[SevenNet-l3i5+D3(BJ) (machine-learned potential)] alpha-BeI₂ (space group No. 72): volume = 31.1 Å³/atom; vs experiment: volume 34.29 Å³/atom (diffraction)
[PET-OMat-S (machine-learned potential)] GeSi₃ (space group No. 10): volume = 21.1 Å³/atom